First-principles data

- rutile TiO₂ in P4₂/mnm, tetragonal, (001) biaxial strain, ε = +2.4%: SevenNet-0 (machine-learned potential) volume 11.1 Å³ per atom; vs experiment: unstrained TiO2 (P42/mnm): volume = 10.41 Å³/atom (diffraction)
- Pb4SSe3 in Imma: SCAN (remark: doubtful: it includes the strain energy of another functional's geometry) enthalpy of formation -0.64 eV atom⁻¹